First-principles data

We ran HSE06 on ordered GaP0.6Sb0.4 (R3m) ((11-20)-plane biaxial strain: +2%) and found that its volume is 24 Å³/atom. We ran PBEsol on rhombohedral LaGaO3 (R-3c) (+3.6% uniaxial strain along [1-100]) and found that its volume is 12 Å³/atom. Measurements on unstrained LaGaO3 (R-3c) find a volume of 11.91 Å³/atom (diffraction). When C1 Si2 Sn5 (P3m1) (2 GPa) is calculated with TM, the volume is 25 Å³/atom. When Na1 Te1 (R3m) is calculated with PET-MAD-S 1.6+D3(BJ) (machine-learned potential), the volume is 31 Å³/atom. We ran LDA on Bi2 F2 S1 Te1 (P3m1) and found that its volume is 23 Å³/atom. We ran PET-OMat-S (machine-learned potential) on Be1 Cd1 P4 Sn2 (I-4) and found that its volume is 23 Å³/atom. We ran r2SCAN+D3(BJ) on Al1 Br1 F1 I1 (R3m) and found that its volume is 22 Å³/atom. When SnGe3 (I-42d) is calculated with PBEsol, the volume is 26 Å³/atom. When Ba1 La2 O3 (P-3m1) is calculated with AM05, the volume is 18 Å³/atom. When Mg2 O3 V1 (Immm) is calculated with PBEsol, the volume is 9 Å³/atom. We ran PBEsol on Pb3 Te4 Zn1 (C2/m) and found that its volume is 30 Å³/atom. When B11 TiAu (P4/nmm) is calculated with PBEsol, the volume is 16 Å³/atom. In the lab, TiAu (Pm-3m) shows a volume of 17.23 Å³/atom (diffraction). When Ba2 Ni3 (P-3m1) is calculated with PET-OMat-S (machine-learned potential), the volume is 28 Å³/atom. When Ga2 Na2 Se1 Te3 (C2) is calculated with r²SCAN, the volume is 32 Å³/atom. When B2 N1 P1 (P-4m2) is calculated with PET-OMAD-S (machine-learned potential), the volume is 9 Å³/atom. We ran PET-OMAD-S (machine-learned potential) on Li2Be2PBi (P4mm) and found that its volume is 16 Å³/atom. We ran HSE06 on La1 N1 Ru2 Si2 (I4/mmm) (under uniaxial strain of +3% in the [110] direction) and found that its volume is 16 Å³/atom. When ordered Mg0.2Cd0.8Se (R3m) is calculated with r²SCAN, the volume is 28 Å³/atom. We ran HSE06 on SrMg2PtSn (Fmm2) and found that its volume is 25 Å³/atom. When LaTiTaO6 (P-31c) (+0.5% biaxial strain in the (0001) plane) is calculated with PBEsol, the volume is 13 Å³/atom. We ran vdW-DF2 on ordered Sn0.3Ge0.6Si0.1 (R3m) and found that its volume is 30 Å³/atom. When Mg1 S1 Se2 Te1 Zn3 (Pm) is calculated with LDA, the volume is 23 Å³/atom. When Cd2 Hg1 Mg1 Se1 Te3 (Cm) is calculated with PET-OMat-S (machine-learned potential), the volume is 34 Å³/atom. We ran HISS on MoTi3CN (Amm2) and found that its volume is 12 Å³/atom.